First-principles data

According to DD-r²SCANH, rhombohedral ordered Ga0.5Al0.5N in R3m, rhombohedral (external pressure of 4 GPa) has a computed smallest direct gap of 4.792 eV.
At the rVV10 level, trigonal HfSe2Te2Zr in P3m1, trigonal shows a lowest optical phonon frequency at Γ (imaginary shown as negative) of 22.11 cm⁻¹.
According to PBEsol, tetragonal GeHfO4 in I4_1/amd, tetragonal has an enthalpy of formation of -2.72 eV per atom.
According to PBEsol, SnGeO4 in Cmmm has a Debye temperature from elastic wave velocities of 602.0 K.
At the r²SCAN+D3(BJ) level, orthorhombic B2CdO4 in Cccm, orthorhombic (remark: without LO-TO splitting) shows a highest optical phonon frequency at Γ of 1243 cm⁻¹.
According to TASK, cubic C in Fd-3m, cubic ((110) plane strained biaxially by +1.5%) has a computed smallest direct gap of 5.362 eV. When unstrained C (diamond, Fd-3m) is measured, the smallest direct gap is 7.3 eV (298 K).
According to rVV10, monoclinic AsPSc2Se8 in C2, monoclinic has a Debye temperature from elastic wave velocities of 211.1 K.
At the PET-OMAD-S (machine-learned potential) level, rhombohedral As5GaIn6Sb2 in R3m, rhombohedral shows a c44 of 21.00 GPa, a νH of 0.294, a hardness (Vickers, empirical estimate) of 3.597 GPa, a longitudinal wave speed cL in a polycrystal of 3.819 km s⁻¹, a S-wave velocity of the polycrystalline material of 2.062 km s⁻¹ and a Debye temperature from elastic wave velocities of 222.7 K.
According to r2SCAN, cubic AlHfO6Sr2 in Fm-3m, cubic has a total EPC strength λ of 0.146 and a mean free path of electrons at 300 K of 6.978 nm.
At the rev-vdW-DF2 level, BaAl2Cd2 in I4/mmm (remark: without LO-TO splitting) shows a highest optical phonon frequency at Γ of 194 cm⁻¹.
At the r2SCAN level, LaZnSi in Imma shows a density of states within about 0.2 eV of the Fermi energy of 0.477 states/eV per atom, a direction-averaged Drude plasma frequency of 3.282 eV and a direction-averaged ρλ of 22.86 10⁻¹⁶ Ω m².
At the HSE06 level, trigonal AgIn3La2 in P3m1, trigonal (external pressure of 4.5 GPa) shows a computed energy band gap of 0.00 eV.
At the r2SCAN level, cubic AlCuHfNi in F-43m, cubic shows a ρ(300 K) of 29.1 micro-ohm cm.
According to r²SCAN+D3(BJ), monoclinic ClI2Lu in P2_1/m, monoclinic (remark: doubtful) has a mh* (harmonic average over directions) of 2.089 m_0.
At the rev-vdW-DF2 level, tetragonal LiNi5 in P4/mmm, tetragonal shows a density of states within about 0.2 eV of the Fermi energy of 1.400 states/eV per atom, a spin polarisation near the Fermi level of -71.36 % and a largest atomic spin magnetic moment of 0.628 μB.
According to SCAN, zinc-blende AlAs in F-43m (at 6 GPa) has a volume of 21.3 Å^3/atom. Experiment gives AlAs (F-43m) at ambient pressure a volume of 22.67 Å³/atom (diffraction).
According to HSE12s, tetragonal Cd2CuGaSe4 in I-4, tetragonal has a volume of 25.4 Å^3/atom.
According to PET-OMat-S (machine-learned potential), ZrRuTe in F-43m has a Hill-averaged shear modulus GH of 68.41 GPa, a Young's modulus E in the Hill approximation of 172.2 GPa, a c11 of 211.1 GPa, a c12 of 72.48 GPa, a c44 of 67.82 GPa and a νH of 0.258.
At the DD-RSH-CAM level, rhombohedral MgO3Si in R32, rhombohedral shows a computed energy band gap of 9.27 eV. Experiment gives MgO3Si (enstatite, Pbca) a band gap of 8.8 eV (300 K, normal-incidence specular reflectance).
According to LDA, monoclinic S4Te3Y4 in C2/m, monoclinic (remark: doubtful: it includes the strain energy of another functional's geometry) has an enthalpy of formation of -1.81 eV per atom.
At the HISS level, FeMn4 in I4/m (at 4 GPa) shows a volume of 16.3 Å^3/atom.
According to r2SCAN, Be4SeO7 in F-43m has an average electron effective mass of 0.29 m_0.
At the HSE06 level, Sc3GaAlN5 in R3m (+3% uniaxial strain along [0001], other dimensions held) shows a computed smallest direct gap of 3.461 eV.
According to PBEsol, cubic AlMoNiW in F-43m, cubic (remark: without LO-TO splitting) has a highest optical phonon frequency at Γ of 314 cm⁻¹.
At the LDA level, A15 Mo3Si in Pm-3n shows a density of states within about 0.2 eV of the Fermi energy of 0.493 states/eV per atom.
At the HSE06 level, orthorhombic Al3Cu2Pt in Cmmm, orthorhombic shows a lowest optical phonon frequency at Γ (imaginary shown as negative) of 81.29 cm⁻¹.
According to r2SCAN, RbLaSnBr6 in P312 (+2% biaxial strain in the (11-20) plane) has an energy relative to the unstrained structure of 0.981 meV/atom and an average in-plane stress (σxx + σyy)/2 (tensile > 0) of 0.191 GPa.
According to LDA, orthorhombic AsIn3P2 in Imm2, orthorhombic has a B0 of 68 GPa.
At the LDA level, orthorhombic CrTi2 in Cmcm, orthorhombic shows a density of states within about 0.2 eV of the Fermi energy of 1.424 states/eV per atom.
According to WC, orthorhombic Hf2N2S in Immm, orthorhombic (remark: doubtful: it includes the strain energy of another functional's geometry) has an energy per atom referenced to the P63/mmc structure of 72.18 meV/atom.
According to PBEsol+SOC, monoclinic Co2Fe in C2/c, monoclinic (+2.4% [010] uniaxial strain) has a density of states within about 0.2 eV of the Fermi energy of 1.074 states/eV per atom, a largest atomic spin magnetic moment of 2.498 μB and a maximum absolute local orbital moment of 0.075 μB.
According to r2SCAN, rhombohedral Ni3Y2Zn in R-3m, rhombohedral has an enthalpy of formation of -0.36 eV per atom.